Calculated properties

When W (Im-3m) is measured, the volume is 15.85 Å³/atom (298 K, diffraction). LDA predicts that body-centered cubic W has a cell volume per atom of 15.4 Å³ per atom.
PET-MAD-S 1.6 (machine-learned potential) predicts that intermetallic Ti8Ir (I4/mmm) (under 12 GPa) has a cell volume per atom of 15.1 Å³ per atom.